Computed values

Task: estimate the PBEsol result for TaCsB2O6 (Amm2).
Answer: volume 14.6 Å³ per atom
As measured, TaCsB2O6 (Pmn21) has a volume of 14.41 Å³/atom (diffraction).